Calculated properties

DFT (PBE) run on Nb2TaN3 (space group P2/m, #10) finished: density of states within about 0.4 eV of the Fermi energy = 0.439 states/eV per atom
PBE+D3(BJ) run on Ta3SnS8 (space group Imm2) finished: density of states within about 0.4 eV of the Fermi energy = 0.498 states/eV per atom
DFT (PBEsol) run on Zn2Li (space group P63/mmc, #194) (remark: doubtful) finished: density of states within about 0.4 eV of the Fermi energy = 0.284 states/eV per atom
DFT (PBEsol) run on Ni8CoFe3 (space group Pmmm, #47) finished: density of states within about 0.4 eV of the Fermi energy = 0.822 states/eV per atom, DOS spin polarization near E_F = -52.79 %, maximum atom-resolved spin moment = 2.805 Bohr magnetons
DFT (PBE) run on Ni2Fe (space group Cmmm, #65) finished: density of states within about 0.4 eV of the Fermi energy = 0.872 states/eV per atom, DOS spin polarization near E_F = -60.98 %, maximum atom-resolved spin moment = 2.805 Bohr magnetons, total energy with respect to the I4/mmm-ordered phase = -20.95 meV/atom
optB88-vdW run on ordered Sn1.5Ge0.5C (space group P63mc, #186), biaxial ε_∥ = -1.5%, (0001) plane finished: density of states within about 0.4 eV of the Fermi energy = 0.231 states/eV per atom
DFT (PBEsol) run on TiCrCO (space group Cm, #8) finished: density of states within about 0.4 eV of the Fermi energy = 0.620 states/eV per atom
AM05 run on Ru6Ta5Ti (space group P2/m, #10), biaxial ε_∥ = -2%, (010) plane finished: density of states within about 0.4 eV of the Fermi energy = 0.609 states/eV per atom
DFT (r2SCAN) run on Ru2TaBa3O9 (space group P4/mmm, #123) (remark: not the ground state) finished: density of states within about 0.4 eV of the Fermi energy = 0.284 states/eV per atom, DOS spin polarization near E_F = -57.86 %, maximum atom-resolved spin moment = 0.921 Bohr magnetons
DFT (PBE) run on PdCo (space group P3m1) finished: density of states within about 0.4 eV of the Fermi energy = 1.028 states/eV per atom, DOS spin polarization near E_F = -62.81 %, maximum atom-resolved spin moment = 1.965 Bohr magnetons [measured: PdCo (alloy, Fm-3m): ordered moment = 2 μB (for Co, neutron diffuse scattering)]
DFT (PBEsol) run on AlV4S8 (space group F-43m, #216) finished: density of states within about 0.4 eV of the Fermi energy = 0.484 states/eV per atom, maximum atom-resolved spin moment = 1.056 Bohr magnetons
r2SCAN+rVV10 run on Fe2Sr3O5Br2 (space group I4/mmm, #139), biaxial ε_∥ = +1.5%, (001) plane (remark: not the ground state) finished: density of states within about 0.4 eV of the Fermi energy = 0.143 states/eV per atom, DOS spin polarization near E_F = -44.36 %, maximum atom-resolved spin moment = 3.679 Bohr magnetons, strain energy per atom = 4.409 meV/atom, mean in-plane stress (negative in compression) = 2.659 GPa [measured: unstrained Fe2Sr3O5Br2 (I4/mmm): ordered moment = 4.08 μB (for Fe, 4 K, neutron powder diffraction)]
rev-vdW-DF2 run on AlB5N3P3 (space group P3m1, #156) finished: density of states within about 0.4 eV of the Fermi energy = 0.266 states/eV per atom
DFT (PBEsol) run on SnCoAg2 (space group Pm, #6), magnetic ordering: ferromagnetic finished: density of states within about 0.4 eV of the Fermi energy = 0.771 states/eV per atom, DOS spin polarization near E_F = -54.24 %, maximum atom-resolved spin moment = 1.399 Bohr magnetons
SCAN run on Ge4Si5C3 (space group P3m1, #156) (remark: doubtful) finished: density of states within about 0.4 eV of the Fermi energy = 0.122 states/eV per atom
vdW-DF-cx run on ordered WS0.75Te1.25 (space group Pm, #6), [010] axis strained uniaxially by -1% finished: density of states within about 0.4 eV of the Fermi energy = 0.282 states/eV per atom
WC run on VHfO4 (space group P21/c, #14) (remark: doubtful: the average over energy may be far from the value at the Fermi level itself, and can even change the other way) finished: density of states within about 0.4 eV of the Fermi energy = 0.411 states/eV per atom
DFT (PBE) run on Al2FeLa3O9 (space group P4/mmm, #123) finished: density of states within about 0.4 eV of the Fermi energy = 0.183 states/eV per atom, DOS spin polarization near E_F = -59.00 %
SCAN run on Ti3VSi8 (space group Pmm2, #25) finished: density of states within about 0.4 eV of the Fermi energy = 0.329 states/eV per atom
DFT (r2SCAN) run on NbTiO4 (space group Pca21, #29), biaxial ε_∥ = -3.6%, (100) plane finished: density of states within about 0.4 eV of the Fermi energy = 0.390 states/eV per atom, DOS spin polarization near E_F = 62.63 %, maximum atom-resolved spin moment = 0.445 Bohr magnetons
DFT (r2SCAN) run on CeC3O6H3 (space group R3m, #160) finished: density of states within about 0.4 eV of the Fermi energy = 0.221 states/eV per atom, DOS spin polarization near E_F = 100 %, maximum atom-resolved spin moment = 0.963 Bohr magnetons
DFT (PBEsol) run on WN (space group P63mc, #186) finished: density of states within about 0.4 eV of the Fermi energy = 0.389 states/eV per atom
DFT (LDA) run on W3ZrGeSi7 (space group I4mm) finished: density of states within about 0.4 eV of the Fermi energy = 0.283 states/eV per atom
DFT (LDA) run on Nb4SSe7 (space group P3m1) (remark: doubtful) finished: density of states within about 0.4 eV of the Fermi energy = 0.700 states/eV per atom